DFT results

At the DFT-LDA level, Ag2SnSb in R3m shows a computed band gap of 0.00 eV.

At the AM05 level, B3P2Sb in Imm2 (at 4 GPa) shows a computed band gap of 0.52 eV.

According to HSE06+D3(BJ), Mo3SnS7Te in P3m1 (+1% uniaxial strain along [1-100], other dimensions held) has a computed band gap of 0.00 eV.

At the hybrid DFT (HSE06) level, SrMn2P2 in Fmmm shows a computed band gap of 0.00 eV.

According to DFT (PBEsol), HgAsP in P3m1 has a computed band gap of 0.00 eV.

According to GLLB-SC, magnesium telluride in P42/mnm has a computed band gap of 4.52 eV. Measurements on MgTe (phase not stated) find a band gap of 3.49 eV.

At the HSE12+SOC level, Ag2CdPbS2Se2 in Fmm2 (remark: doubtful) shows a computed band gap of 0.53 eV.

According to DFT (r2SCAN), GaAl6P4As3 in R3m (+2% biaxial strain in the (11-20) plane, other dimensions held) has a computed band gap of 1.66 eV.

According to DFT (PBEsol), Ta3V in P2/m has a computed band gap of 0.00 eV.

At the TM level, B2 MnPd in Pm-3m (remark: not the ground state) shows a computed band gap of 0.00 eV. As measured, MnPd (P4/mmm) has a band gap of 0 eV (metallic, no gap).

At the hybrid DFT (HSE06) level, YPdAs in P63mc shows a computed band gap of 0.00 eV.

At the GW (G₀W₀@HSE06) level, ScInN2 in P-3m1 shows a computed band gap of 1.89 eV.

At the DD-r2SCANH level, Cd2HgTe3 in Imm2 shows a computed band gap of 1.07 eV.

According to GFN1-xTB (tight binding), W3MoS8 in P-6m2 (remark: doubtful: it relaxed to a cell whose proportions differ from the given one's by over 8%) has a computed band gap of 0.81 eV. Experimentally, Mo0.25W0.75S2 (alloy, P63/mmc) has a band gap of 2.27 eV (1 layer, 300 K, scanning tunnelling spectroscopy).

According to revPBE0, MgCu2GeSe4 in I-42m (-3% uniaxial strain along [001]) has a computed band gap of 1.92 eV.

According to hybrid DFT (HSE06), Sr2AuP in R3m has a computed band gap of 0.92 eV.

According to DFT-LDA, MgZn3W4O16 in P2 has a computed band gap of 2.93 eV.

At the DFT-LDA level, InGaSe2 in R3m shows a computed band gap of 0.00 eV.

According to DFT (r2SCAN), D019 Ni3Sn (+1.6% biaxial strain in the (10-10) plane, other dimensions held) has a computed band gap of 0.00 eV. Experiment gives unstrained Ni3Sn (P63/mmc) a band gap of 0 eV (a metal, no gap).

At the sX-LDA level, TaFeIrZn in F-43m (remark: doubtful) shows a computed band gap of 0.94 eV.

According to hybrid DFT (HSE06), Cr2Mn3Al in P4/mmm (-1.5% biaxial strain in the (001) plane) has a computed band gap of 0.00 eV.

According to DD-RSH-CAM, Cd2HfO4 in C2/m (+1.5% biaxial strain in the (001) plane) has a computed band gap of 4.26 eV.

According to DFT (PBEsol), Pb3SnS2Se2 in Cmmm (at 2 GPa) has a computed band gap of 0.00 eV.

According to OFR2, La2TaNb3Ir4 in C222 has a computed band gap of 0.00 eV.

At the HISS level, HfTa2Zr3N6 in P-6m2 (on the lattice of HfTa2Nb3N6) shows a computed band gap of 0.00 eV.

At the HSEsol level, RbBC in P63/mmc shows a computed band gap of 0.57 eV.

At the B1WC level, HgInCl in F-43m shows a computed band gap of 0.97 eV.

At the r2SCAN+D3(BJ) level, AlNH2 in P3m1 shows a computed band gap of 5.14 eV.

According to hybrid DFT (HSE06), MoWGe2Si2 in Cmmm has a computed band gap of 0.00 eV.

According to hybrid DFT (HSE06), Sc2InAlN4 in P4mm has a computed band gap of 1.28 eV.

At the DSH+SOC level, Cs2KInBrCl3 in Pm shows a computed band gap of 5.44 eV.

At the DFT (PBEsol) level, CoNiZnSn in I-4m2 (on the lattice of CoNiZnGe) shows a computed band gap of 0.00 eV.